- TiTaSi2 (P-6m2), -2.4% biaxial strain in the (010) plane: DFT-PBEsol volume 15 Å³ per atom
- alpha-Zr: DFT-PBE volume 23 Å³ per atom [lab value: volume 23.28 Å³/atom (diffraction)]
- Sn3Si2C3 (Amm2): DFT-PBE volume 19 Å³ per atom
- ordered Ge0.125Si0.875 (R3m), -0.75% biaxial strain in the (0001) plane: DFT-PBEsol volume 20 Å³ per atom
- AuIn2Sb2 (C2/c): DFT-PBE volume 26 Å³ per atom
- In2AlN3 (Imm2): PET-OMat-S (machine-learned potential) volume 14 Å³ per atom
- ordered Sn0.5Si0.5C (P3m1), P3m1 order with 25% unlike pairs: DFT-PBEsol volume 13 Å³ per atom
- Ni3Ag3Sn2 (Pmm2), +1% biaxial strain in the (010) plane: DFT-PBEsol volume 15 Å³ per atom
- GaHg (P213), +2% uniaxial strain along [001]: PET-OMAD-S (machine-learned potential) (remark: doubtful) volume 21 Å³ per atom
- ordered In0.25Al0.75N (P3m1): DFT-PBE volume 12 Å³ per atom
- LaScO3 (I4/mcm): SevenNet-0+D3(BJ) (machine-learned potential) volume 13 Å³ per atom [lab value: LaScO3 (Pnma): volume 13.31 Å³/atom (diffraction)]
- VTiNbO6 (Cm), -1.5% biaxial strain in the (001) plane: DFT-PBE volume 12 Å³ per atom